DFT results

Calculations on Rb2LiFeF6 (space group Fm-3m, cubic) with DFT-r2SCAN yield a formation energy of -2.96 eV per atom.

Calculations on CsKCrI4 (space group P42/mmc) with DFT-r2SCAN yield an atomic volume of 48.4 Å³ per atom.

With r²SCAN+U+rVV10, we obtain for VReF6 (space group R-3) a crystallographic density Dx of 5.66 g/cc and an E_compound − E_competing phases of 66 meV per atom.

Calculations on LiSrAuC4 (space group P1, triclinic) with DFT-r2SCAN yield a formation energy of 0.11 eV per atom.

With DFT-r2SCAN, we obtain for Ba2Hg (space group I4/mmm, tetragonal) an atomic volume of 45.7 Å³ per atom. Measurements on Ba2Hg (I4/mmm) find a volume of 44.66 Å³/atom (diffraction).

Calculations on (PCl3)(BrCl) (space group P1) with r²SCAN+D4 yield a formation energy of -0.57 eV per atom.

Calculations on calcite-type ZnCO3 with DFT-PBE yield an atomic volume of 9.8 Å³ per atom. Experiment gives it a volume of 9.39 Å³/atom (diffraction).

With DFT-PBE, we obtain for Sm2Zn6Ge3 (space group P-62m, hexagonal) a crystallographic density Dx of 7.36 g/cc, an E_compound − E_competing phases of -4 meV per atom and a density of states at the Fermi energy of 0.16 per eV per atom.

Calculations on NaRhF6 (space group R-3, rhombohedral) with DFT-r2SCAN yield a magnetic moment per atom of 0.25 μB/atom.

Calculations on AmCmO3 (space group P3m1, trigonal) with DFT-r2SCAN yield an atomic volume of 14.9 Å³ per atom.

Calculations on GdAu2 (space group P6/mmm, hexagonal) with DFT-r2SCAN yield a crystallographic density Dx of 13.86 g/cc, an E_compound − E_competing phases of 58 meV per atom, an atomisation energy per atom of 4.42 eV per atom and a density of states at the Fermi energy of 0.64 per eV per atom.

Calculations on Eu2NH2 (space group P-3m1, trigonal) with DFT-r2SCAN (remark: the magnetic order is undecided) yield a maximum atomic magnetic moment μ_max of 6.34 μ_B, a μ_0M_s of 0.00 T, an absolute value of the spin polarization at EF of 0.0 % and an energy of the lowest non-ferromagnetic order relative to the ferromagnetic state of -1 meV per magnetic atom.